NbHf2N3 (#139), uniaxial strain ∥ [001]: +1.2% by r2SCAN meta-GGA => volume 11 Å³ per atom
CdHgTe2 (#160) by DFT (PBEsol) => calculated band gap 0.0 eV
NbNaSe2 (#194), +2.4% equibiaxial strain in (0001) by DFT (PBEsol) => lattice constant a 3.601 Å, lattice constant c 14.65 Å, density 5.528 g/cm³, mean distance to the nearest neighbour 2.702 Å, shortest distance from Nb to its first shell of neighbours 2.628 Å, longest distance from Nb to its first shell of neighbours 2.628 Å; vs experiment: unstrained NbNaSe2 (P63/mmc): a = 3.476, c = 15.366 Å (diffraction)
BAlSbAs (Pmc21), Pm order with 67% unlike pairs by PET-MAD-S 1.6 (machine-learned potential) => volume 20 Å³ per atom
Ga4ZnCdO8 (#216), uniaxial strain ∥ [110]: -2.4% by DFT (PBEsol) => energy relative to the unstrained cell 3.856 meV/atom, uniaxial stress, positive in tension -4.549 GPa
InNiCoZr2 (#65), -0.75% equibiaxial strain in (001) by DFT (PBEsol) => lattice constant a 9.993 Å, lattice constant b 10.09 Å, lattice constant c 3.267 Å, density 8.370 g/cm³, mean distance to the nearest neighbour 2.613 Å, shortest distance from Zr to its first shell of neighbours 2.579 Å
Ni2Co4Hf3Si6 (#22), +1% equibiaxial strain in (001) by DFT (PBEsol) => volume 13 Å³ per atom
ZnCuH2 (#123) by PET-OMAD-S (machine-learned potential) => lowest optical phonon at the zone centre (negative if imaginary) -695.9 cm⁻¹
SrTiO3 (Pm-3m), on the lattice of SrMnO3 by DFT (PBEsol) => bulk modulus 276 GPa; vs experiment: unstrained SrTiO3 (cubic perovskite, Pm-3m): bulk modulus = 173.3 GPa
Sn2NiAu (#156) by SevenNet-l3i5 (machine-learned potential) => formation energy -0.2 eV per atom
Mn7Ca3BC (#164) by DFT (PBE) => volume 15 Å³ per atom
Sn2GeSi3N8 (#6), +3.6% equibiaxial strain in (001) by SevenNet-l3i5 (machine-learned potential) => volume 13 Å³ per atom